{"formula": "trigonal Ca₂MgO₃", "sg": "P3̄m1", "xc": "PBEsol+D3(BJ)", "ΔEf [eV per atom]": -3.16}
{"formula": "trigonal MgHg₂SeTe₂", "sg": "P3m1", "xc": "r2SCAN+D3(BJ)", "ΔEf [eV per atom]": -0.46}
{"formula": "triclinic ScIn₂AuO₆", "sg": "P1̄", "xc": "HSE", "ΔEf [eV per atom]": -1.69}
{"formula": "tetragonal MoPtNi₂", "sg": "I4/mmm", "xc": "SevenNet-0 (machine-learned potential)", "remark": "doubtful: it relaxed to a cell whose proportions differ from the given one's by over 8%", "lowest optical-branch frequency at the BZ center (negative for an imaginary mode) [1/cm]": 106.6}
{"formula": "tetragonal MoPt₆Zn", "sg": "P4/mmm", "xc": "GGA-PBEsol", "cell volume per atom [Å3/atom]": 14.8}
{"formula": "orthorhombic Hf₂Nb₂CN₃", "sg": "Pmmm", "xc": "PET-OMAD-S (machine-learned potential)", "G_VRH [GPa]": 147.4, "Young's modulus (Voigt–Reuss–Hill average) [GPa]": 373.2, "Poisson's ratio (Voigt–Reuss–Hill average)": 0.266, "longitudinal wave speed cL in a polycrystal [km s⁻¹]": 6.445, "transverse wave speed cT in a polycrystalline solid [km s⁻¹]": 3.640, "Debye temperature (elastic) [K]": 539.8}
{"formula": "monoclinic Rb₄H₂O₂BrCl", "sg": "Pm", "xc": "GGA-PBEsol", "ΔEf [eV per atom]": -1.57}
{"formula": "Ti₂GaN MAX phase", "xc": "SCAN+rVV10", "remark": "doubtful: it includes the strain energy of another functional's geometry", "ΔEf [eV per atom]": -1.40}
{"formula": "orthorhombic In₃Ga₃PAs₅", "sg": "Pmm2", "xc": "r²SCAN", "CBM effective mass [m₀]": 0.04}
{"formula": "tetragonal ZnSnP₂", "sg": "P4̄m2", "case": "pressure: 8 GPa", "xc": "GGA-PBEsol", "lowest optical-branch frequency at the BZ center (negative for an imaginary mode) [1/cm]": 56.86, "mean κ_lat (T = 300 K) [W/mK]": 42.45, "κph(300 K) perpendicular to the c axis [W/mK]": 44.05, "κL along the c axis at 300 K [W/mK]": 39.27, "Tr(κL)/3 at 300 K with zero isotopic mass variance [W/mK]": 48.92, "experiment": "ZnSnP2 (I-42d) at ambient pressure: thermal conductivity = 4.2 W/(m K) (polycrystal, 300 K, flash thermal diffusivity)"}
{"formula": "tetragonal CaSn₂S₃", "sg": "I4/mmm", "case": "uniaxial [100] strain of +1.5%", "xc": "DFT-LDA", "E_strain [meV per atom]": 1.141, "axial stress under uniaxial loading (tensile positive) [GPa]": 1.168}
{"formula": "NbZrGe2As2", "sg": "P4mm", "xc": "MACE-MPA-0 (machine-learned potential)", "G_VRH [GPa]": 78.12, "Young's modulus (Voigt–Reuss–Hill average) [GPa]": 198.1, "elastic tensor component C11 [GPa]": 252.3, "elastic tensor component C12 [GPa]": 101.8, "elastic tensor component C13 [GPa]": 88.47, "elastic tensor component C33 [GPa]": 221.4}
{"formula": "Ta6NiPt3", "sg": "Amm2", "case": "-0.75% biaxial strain in the (100) plane", "xc": "HSE12s", "mean density of states in a window of roughly ±0.2 eV centred on EF [states/eV per atom]": 0.621, "E_strain [meV per atom]": 2.691, "⟨σ∥⟩ (tension positive) [GPa]": -3.262}
{"formula": "AlW2C2", "sg": "Immm", "xc": "r²SCAN", "mean density of states in a window of roughly ±0.2 eV centred on EF [states/eV per atom]": 0.299}
{"formula": "monoclinic MgZn₃SeTe₂S", "sg": "Pm", "xc": "GGA-PBEsol", "Debye temperature (elastic) [K]": 240.4}
{"formula": "tetragonal Ag₂AuTlTiTe₄", "sg": "P4̄2m", "xc": "mBEEF", "cell volume per atom [Å3/atom]": 32.7}
{"formula": "tetragonal Sc₃AlN₄", "sg": "I4/mmm", "case": "+1% (001) biaxial strain, out-of-plane dimension fixed", "xc": "HSE", "computed band gap Eg [eV]": 1.43}
{"formula": "Zr2MoAu", "sg": "P4/mmm", "xc": "DFT-LDA", "cell volume per atom [Å3/atom]": 18.2}
{"formula": "orthorhombic MgLuAlO₄", "sg": "Imma", "xc": "r²SCAN", "longest Al bond length in the first coordination shell [Å]": 2.010}
{"formula": "MgHg4Te5", "sg": "I-4m2", "xc": "r²SCAN", "ΔEf [eV per atom]": -0.36}
{"formula": "Ca3AlGa2Si2NbO14", "sg": "C2", "case": "+1% uniaxial strain along [100]", "xc": "sX-LDA", "computed band gap Eg [eV]": 5.24}
{"formula": "low cristobalite (SiO₂)", "xc": "MGGAC", "computed band gap Eg [eV]": 6.77, "experiment": "SiO2 (α-quartz, P3121): band gap = 8.9 eV"}
{"formula": "monoclinic WRuSiGe₃", "sg": "Cm", "xc": "PET-OMAD-S (machine-learned potential)", "cell volume per atom [Å3/atom]": 14.3}
{"formula": "In5AlN4As2", "sg": "P3m1", "xc": "PET-MAD-S 1.6 (machine-learned potential)", "lowest optical-branch frequency at the BZ center (negative for an imaginary mode) [1/cm]": 31.52}